Simulation summary

We ran r²SCAN on NaCdBO3 in C2/c and found that its formation energy is -2.02 eV per atom.
We ran PW91 on rock-salt VN in Fm-3m and found that its formation energy is -1.02 eV per atom. As measured, VN (Fm-3m) has a formation enthalpy of -1.14 eV/atom.
When hexagonal WZrS4 in P-6m2 is calculated with PBE+D3(BJ), the formation energy is -1.12 eV per atom.
We ran r2SCAN+rVV10 on rhombohedral TiCu in R-3m (remark: doubtful: it includes the strain energy of another functional's geometry) and found that its formation energy is 0.16 eV per atom. Experiment gives TiCu (P4/nmm) a formation enthalpy of -19.2 kJ/mol (powder, high-temperature calorimetry).
We ran GGA-PBE on RuNi3Si2 in P-3m1 and found that its formation energy is -0.49 eV per atom.
We ran GGA-PBEsol on orthorhombic CsLi2Cl3 in Cmcm and found that its formation energy is -1.92 eV per atom.
We ran GGA-PBEsol on hexagonal TaVC2 in P63mc and found that its formation energy is -0.06 eV per atom.
When hexagonal Ti6GaSb in P-6m2 is calculated with r2SCAN+rVV10 (remark: doubtful: it includes the strain energy of another functional's geometry), the formation energy is -0.38 eV per atom.